Simulation summary

compound  space group  system  theory  remark  result  measured
rhombohedral Zn5STe4  R3m, rhombohedral  -  Stillinger-Weber (force field)  -  bulk modulus 69 GPa  -
orthorhombic barium lead zirconium oxide (BaPbZr2O6)  Pmm2, orthorhombic  -3% isotropic strain within the (001) plane  HSE06@PBE  -  calculated smallest direct gap 5.158 eV  -
monoclinic copper indium fluoride (CuInF4)  C2/m, monoclinic  -0.8% isotropic strain within the (001) plane  LDA (VWN)  doubtful: the gap is so narrow that the bands may be crossed or inverted  calculated band gap 0.06 eV  -
hexagonal Na2NI  P-6m2, hexagonal  lattice fixed to that of Na2NBr  r²SCAN  -  mean distance to the nearest neighbour 2.420 Å; mean distance from the I site to its 6 nearest neighbours 3.007 Å  -
Na2Ca6BiSbO12  R-3  -  PBE  -  volume 13.9 Å³/atom  -
trigonal cadmium hafnium tin oxide (Cd3Hf2SnO9)  P3m1, trigonal  lattice fixed to that of Pb3Hf2SnO9  HSE06@PBE  -  calculated band gap 1.63 eV  -
trigonal chromium hafnium niobium nitride (CrHf4NbN6)  P-3m1, trigonal  +1.2% uniaxial deformation along [0001]  HSEsol  -  net moment 0.17 μB/atom  -
orthorhombic InAl4As4Sb  Imm2, orthorhombic  +1.2% uniaxial deformation along [100]  MACE-MPA-0 (machine-learned potential)  -  energy relative to the unstrained cell 0.881 meV/atom; uniaxial stress, positive in tension 0.911 GPa  -
CuAu-ordered AlGaN2  P-4m2  -1% biaxial strain in the (001) plane  PBEsol  -  volume 10.8 Å³/atom  -
hexagonal sodium gold telluride (NaAuTe)  P6_3/mmc, hexagonal  +1% [0001] uniaxial strain, lateral dimensions fixed  MACE-MPA-0 (machine-learned potential)  -  lowest optical phonon at the zone centre (negative if imaginary) 13.16 cm⁻¹  -
α-PbO2-type SnO2  Pbcn  -  r2SCAN+SOC  -  calculated smallest direct gap 2.006 eV  SnO2 (Pbcn): band gap = 3.74 eV (film, optical transmission)
monoclinic Li8SrCaB4O12  P2/m, monoclinic  +3% [001]/[010] shear strain  HSE06@PBE  -  calculated smallest direct gap 6.256 eV  -
trigonal Sb2O3  P-3m1, trigonal  -  PW91  -  calculated band gap 0.46 eV  Sb2O3 (phase not stated): band gap = 4.2 eV
orthorhombic niobium molybdenum sulfide (NbMo3S8)  Imm2, orthorhombic  -1% isotropic strain within the (001) plane  PBE+D3(BJ)  -  volume 17.2 Å³/atom  -
In2NP  P-6m2  -  rVV10  without LO-TO splitting  top optical phonon 448 cm-1  -
rhombohedral TaSi4C5  R3m, rhombohedral  -  GFN1-xTB (tight binding)  -  volume 11.8 Å³/atom  -